| formula | space group | system | experimental value | functional | remark | result |
|---|---|---|---|---|---|---|
| Zn$_6$S$_2$SeTe$_3$ | Cm | - | - | PBE0@PBE | - | calculated energy gap 2.78 eV |
| Hf3ZrO8 | Pmm2 | +0.8% biaxial strain in the (100) plane | - | GGA-PBEsol | - | calculated energy gap 4.36 eV |
| Mn$_2$ZnSi$_2$ | Pmma | - | - | GGA-PBE | - | atomic volume 13.0 Å^3/atom |
| AlGaInAs$_3$ | P3m1 | - | - | GGA-PBE | - | bulk elastic modulus 56 GPa |
| Hf$_3$S$_4$Se$_2$ | P-3m1 | +0.5% biaxial strain in the (0001) plane | - | PBE+D3(BJ) | - | atomic volume 22.6 Å^3/atom |
| ottemannite Sn$_2$S$_3$ | Pnma | +3% biaxial strain in the (010) plane, other dimensions held | - | r²SCAN | doubtful | electron band mass 0.71 m0 |
| Al$_4$Cu$_2$Ni$_3$Ir | P3m1 | - | - | GGA-PBE | - | atomic volume 14.1 Å^3/atom |
| Ti$_2$HfBa$_3$O$_9$ | Pmm2 | +1.6% uniaxial strain along [010] | - | GGA-PBE | doubtful | hole effective mass m$_h$* harmonically averaged over directions 1.320 m0 |
| ordered NaMg$_{0.5}$Zn$_{0.5}$As | P-4m2 | +2% biaxial strain in the (001) plane | - | r²SCAN | - | calculated E$_g$ (direct) 1.022 eV |
| WCaSr$_2$O$_6$ | Pmmn | - | - | MACE-MPA-0 (machine-learned potential) | - | relative total energy (P21/c phase taken as zero) 70.95 meV atom⁻¹ |
| NiCo$_3$Si$_8$ | Pm-3m | - | - | DFT-LDA | - | atomic volume 12.4 Å^3/atom |
| Pb$_2$Se$_2$VO$_8$Cl | P2$_1$ | at 4 GPa | - | DFT-LDA | doubtful | hole effective mass m$_h$* harmonically averaged over directions 2.587 m0 |
| NiAg$_2$Se$_2$O$_6$ | R-3m | - | - | PBE+U | - | ΔE$_f$ -0.98 eV per atom |
| AuKO$_2$ | Cmcm | - | AuKO2 (Pmmm): volume = 15.75 Å³/atom (diffraction) | GGA-PBE | - | atomic volume 20.8 Å^3/atom |
| ordered Sc$_{0.5}$Ga$_{0.5}$N | P3m1 | +1% biaxial strain in the (11-20) plane | - | GGA-PBE | - | atomic volume 13.4 Å^3/atom |
| CsCl-type MgGd | - | - | a = 3.818 Å (CsCl type), density = 5.442 g/cm³ (CsCl type, powder, 302 K, X-ray diffraction) | GGA-PBEsol | - | unit cell dimension a 3.780 angstrom; mass density 5.582 g/cm^3; ⟨d$_{NN}$⟩ 3.274 angstrom |
| ordered GaP$_{0.75}$Sb$_{0.25}$ | R3m | on the lattice of In4P3Sb | - | GGA-PBEsol | - | lowest optical-branch frequency at the BZ center (negative for an imaginary mode) 47.96 cm⁻¹ |
| TaNbBi2 | Imm2 | - | - | GGA-PBEsol | - | lowest optical-branch frequency at the BZ center (negative for an imaginary mode) 81.19 cm⁻¹ |
| FeNi | Pm-3m | at 7.5 GPa | FeNi (alloy, Fm-3m) at ambient pressure: ordered moment = 2.6 μB (for Fe, neutron diffuse scattering) | PW91 | - | DOS near E$_F$ (about ±0.2 eV) 1.513 states/eV per atom; spin polarization around the Fermi energy -81.26 %; highest spin magnetic moment among all atomic sites 2.740 Bohr magnetons |
| cubic MoBaO$_3$ | - | - | density = 7.08 g/cm³ (cubic perovskite, theoretical density), a = 4.04 Å (perovskite type) | GGA-PBEsol | - | mass density 7.174 g/cm^3; ⟨d$_{NN}$⟩ 2.178 angstrom; unit cell dimension a 4.023 angstrom; ⟨d⟩ from the Mo site to its 6 NNs 2.011 angstrom |
| SiC | P6$_3$mc | started as P63mc (form 1) | SiC (24-layer polytype, R3m): volume = 10.37 Å³/atom (diffraction) | GGA-PBE | - | atomic volume 10.5 Å^3/atom |
| tiemannite (HgSe) | - | -0.75% biaxial strain in the (001) plane | unstrained HgSe (F-43m): volume = 28.15 Å³/atom (diffraction) | Stillinger-Weber (force field) | - | atomic volume 28.0 Å^3/atom |
| Si-I | - | - | highest zone-centre phonon = 520 cm⁻¹ (diamond cubic, single crystal, micro-Raman) | r²SCAN | without LO-TO splitting | highest-frequency Γ mode without LO–TO splitting 518 cm⁻¹ |
| NiRuSi$_2$ | P4/mmm | - | - | GGA-PBE | - | DOS near E$_F$ (about ±0.2 eV) 0.370 states/eV per atom; mean magnitude of the group velocity on the Fermi surface 4.586 10⁵ m/s; shear modulus (VRH average) 70.32 GPa; E$_{Hill}$ 190.3 GPa; elastic stiffness constant C$_{11}$ 319.5 GPa; elastic stiffness constant C$_{12}$ 158.8 GPa |
| B1 TiC | - | - | bulk modulus = 240 GPa | r²SCAN | - | bulk elastic modulus 264 GPa |
| Cd2Zr2P3Cl3 | C2/m | - | - | PBE+D3(BJ) | doubtful | hole effective mass m$_h$* harmonically averaged over directions 1.090 m0 |
| Rh$_6$B$_2$Sn$_5$ | P-62m | -0.8% uniaxial strain along [11-20] | - | GGA-PBE | - | DOS near E$_F$ (about ±0.4 eV) 0.308 states/eV per atom |
| Ge$_2$SiN$_4$ | Cc | -0.5% biaxial strain in the (001) plane | - | GGA-PBEsol | - | atomic volume 10.8 Å^3/atom |
| nitratine (NaNO$_3$) | R-3c | - | - | DFT-LDA | - | electron band mass 2.27 m0 |
| ordered Mg$_{0.5}$Zn$_{0.5}$S$_{0.5}$Se$_{0.5}$ | P3m1 | at 3 GPa | - | rev-vdW-DF2 | - | hole effective mass m$_h$* harmonically averaged over directions 0.393 m0 |
| OsNbAg$_2$O$_6$ | R-3 | - | - | GGA-PBEsol | - | atomic volume 11.6 Å^3/atom |
| HfTiSi4 | Amm2 | -1.2% biaxial strain in the (010) plane | - | MACE-MPA-0 (machine-learned potential) | - | atomic volume 15.0 Å^3/atom |